Calculated properties

compound  symmetry  system  method  remark  bulk modulus [GPa]  measured
ordered AlAs$_{0.5}$Sb$_{0.5}$  P-4m2  -  DFT-PBEsol  -  62  -
ZrSiS (zirconium silicon sulfide)  P4/nmm  -  PET-OMAD-S (machine-learned potential)  -  131  bulk modulus 141 GPa (tetragonal PbFCl-type, high-pressure synchrotron XRD)
BN  F-43m  at 6 GPa  DFT-PBEsol  -  407  BN (zinc blende, F-43m) at ambient pressure: bulk modulus 395 GPa (single crystal, 295 K, x-ray diffraction in diamond anvil cell)
Zr2TaC3  I4/mmm  -  DFT-PBEsol  -  269  -
face-centered cubic titanium  -  -  DFT-PBEsol  -  115  Ti (P63/mmc): bulk modulus 105.1 GPa (isothermal)
Mg$_2$Se$_4$Si  Fd-3m  -  PET-OMAD-S+D3(BJ) (machine-learned potential)  -  67  -
TaW$_3$  P4$_2$/mmc  -  EAM (force field)  -  240  -
Al$_3$CuPtRh  P4mm  -  PET-OMat-S (machine-learned potential)  doubtful: the cell is unstable against strain in DFT  157  -